Computed values

Formula & Symmetry & experiment & Theory & Formation energy [eV/atom] \\
\hline
iron chromium sulfide (FeCr3S6) & R-3 & - & PBE & -0.64 \\
BiAsO4 & P2_1/m & BiAsO4 (phase not stated): formation enthalpy = -795.21 kJ/mol (298.15 K) & PBE & -1.29 \\
RhCo4NbHf2B2 & P4/mbm & - & r2SCAN & -0.46 \\
iron telluride (FeTe2) & Pa-3 & FeTe2 (Pnnm): formation enthalpy = -17.2 kcal/mol, or -0.249 eV/atom (298 K) & r2SCAN & -0.04 \\
MnNi2Be2 intermetallic & P4mm & - & r2SCAN & -0.35 \\
ZrNbAl intermetallic & P6_3/mmc & - & r2SCAN & -0.30 \\
potassium chromium chloride (K2CrCl4) & P-1 & K2CrCl4 (phase not stated): formation enthalpy = -303.6 kcal/mol & r2SCAN+rVV10 & -1.85 \\
CsLi5S3 & Cmcm & - & r2SCAN & -1.42 \\
potassium aluminum fluoride (K2AlF5) & P4/mmm & - & r2SCAN0 & -3.61 \\
manganese iron aluminum sulfide (Mn3Fe8AlS16) & P2/m & - & r2SCAN & -0.73 \\
BiMnAsO6 & P312 & - & r2SCAN+U & -1.64 \\
BeSiO3 & Ibam & - & HSE06 & -2.88 \\
scandium manganese germanide (ScMn6Ge6) & Immm & - & r2SCAN & -0.27 \\
KTl2CuO2 & Pnnm & - & r2SCAN+rVV10 & -0.85 \\
manganese vanadium selenide (Mn2VSe3) & R3m & - & r2SCAN & -0.94 \\
Co3S4 & P-3m1 & Co3S4 (Fd-3m): formation enthalpy = -360 kJ/mol, or -0.53 eV/atom (298 K, thermochemical tables) & r2SCAN & -0.42 \\
ordered Hf0.5Zr0.5I2 & P2_1/m & - & r2SCAN+rVV10 & -0.95 \\
MgSnB2O6 & R-3 & - & r2SCAN+rVV10 & -2.57 \\
Hf2Ni2Al intermetallic & P4/mbm & - & r2SCAN & -0.59 \\
Pt2BPS2 & P2_1 & - & HSE06 & -0.47 \\
lithium iron fluoride (LiFeF3) & Cmc2_1 & - & r2SCAN & -2.67 \\
titanium hydride (Ti4H5) & R-3m & - & r2SCAN & -0.42 \\
potassium silver rhodium fluoride (K2AgRhF6) & R3 & - & r2SCAN & -2.21 \\
marcasite OsN2 & - & - & PBE & 0.55 \\